Calculated properties

When V3CrC4 (P4/mmm, no. 123) is calculated with HSEsol, the volume is 8.4 Å³/atom.
When WPt5 (P4/mmm) is calculated with PBEsol, the volume is 15.1 Å³/atom.
We ran r²SCAN+D3(BJ) on NbSeSH (R3m, no. 160) (-1.5% uniaxial strain along [11-20]) and found that its volume is 15.7 Å³/atom.
When Zn4MnSe4Te (I-4, no. 82) is calculated with r²SCAN+rVV10, the volume is 24.0 Å³/atom.
When TlGa3Al3Sb7 (R3m, no. 160) is calculated with PBEsol, the volume is 30.0 Å³/atom.
We ran BEEF-vdW on β-MoSi2 (P6222, no. 180) and found that its volume is 13.5 Å³/atom. In the lab, MoSi2 (I4/mmm) shows a volume of 13.42 Å³/atom (diffraction).
When Cd2Pt6Si (C2/m, no. 12) is calculated with PBEsol, the volume is 16.6 Å³/atom.
We ran r2SCAN on Ti4Mn3Fe (I4/mmm) (+0.8% uniaxial strain along [001]) and found that its volume is 13.0 Å³/atom.
When SrNb2O6 (P-31m, no. 162) (-1.6% biaxial strain in the (0001) plane) is calculated with SevenNet-0 (machine-learned potential), the volume is 14.8 Å³/atom. As measured, unstrained SrNb2O6 (P21/c) has a volume of 13.18 Å³/atom (diffraction).
When La4O3 (I4/mmm, no. 139) is calculated with r2SCAN, the volume is 19.8 Å³/atom.
We ran PBEsol on Y2Pb (P4/nmm, no. 129) and found that its volume is 28.6 Å³/atom.
When C10H6Br2N2O4 (P-1, no. 2) is calculated with HSE06+D3, the volume is 12.7 Å³/atom.
When MoPd4 (I4/m) (+1% biaxial strain in the (001) plane) is calculated with MACE-MPA-0 (machine-learned potential), the volume is 15.4 Å³/atom.
We ran PET-OMat-S (machine-learned potential) on W2Ir3Co3 (P-6m2, no. 187) (-0.75% biaxial strain in the (11-20) plane) and found that its volume is 13.3 Å³/atom.
When BaZrO3 (I4/mcm) is calculated with rigid-ion Morse (force field) (remark: doubtful), the volume is 14.8 Å³/atom. Experimentally, BaZrO3 (Pm-3m) has a volume of 14.73 Å³/atom (diffraction).
We ran r2SCAN on MgCuMo2O8 (P2, no. 3) and found that its volume is 10.8 Å³/atom.
We ran PBEsol on CuFe3PtNi (Pmm2) (at 2.5 GPa) and found that its volume is 11.8 Å³/atom.
We ran r2SCAN on Ba5Bi4 (Cmce, no. 64) and found that its volume is 43.5 Å³/atom.
When CuMo8 (I4/mmm, no. 139) (+1% uniaxial strain along [110]) is calculated with EAM (force field), the volume is 15.5 Å³/atom.
We ran PBEsol on CsAuO (I4/mmm, no. 139) and found that its volume is 26.1 Å³/atom. When it is measured, the volume is 26.54 Å³/atom (diffraction).
We ran PET-OMat-S (machine-learned potential) on Nb3SbC (Cmcm, no. 63) and found that its volume is 16.7 Å³/atom.
We ran r2SCAN on YScCu2O4 (P-3m1, no. 164) (-1.2% biaxial strain in the (0001) plane) and found that its volume is 13.9 Å³/atom.
We ran r²SCAN+rVV10 on V7Cr (I4/mmm, no. 139) and found that its volume is 12.9 Å³/atom.
We ran rev-vdW-DF2 on InSiTe3 (C2/m) and found that its volume is 31.7 Å³/atom.
We ran r2SCAN on InGa2BSb4 (R3m) (at 1 GPa) and found that its volume is 27.2 Å³/atom.
We ran MACE-MPA-0 (machine-learned potential) on RuPtCuAl (F-43m, no. 216) and found that its volume is 14.1 Å³/atom.
When Pt3PdSe8 (R-3m, no. 166) is calculated with r²SCAN+D3(BJ), the volume is 22.4 Å³/atom.
When Sr3Al3Si2VO14 (P321, no. 150) is calculated with r2SCAN, the volume is 12.4 Å³/atom.
We ran LDA on Pt3AgIn2 (P4/mmm, no. 123) and found that its volume is 16.5 Å³/atom.
We ran HSE06 on HfTi2Zn2Al2 (C2/m, no. 12) (+0.75% biaxial strain in the (001) plane) and found that its volume is 16.7 Å³/atom.
When UIrPb2 (Immm) is calculated with PBEsol, the volume is 24.3 Å³/atom.
We ran PET-OMat-S (machine-learned potential) on WAl8 (I4/mmm, no. 139) (+1% biaxial strain in the (001) plane) and found that its volume is 16.2 Å³/atom.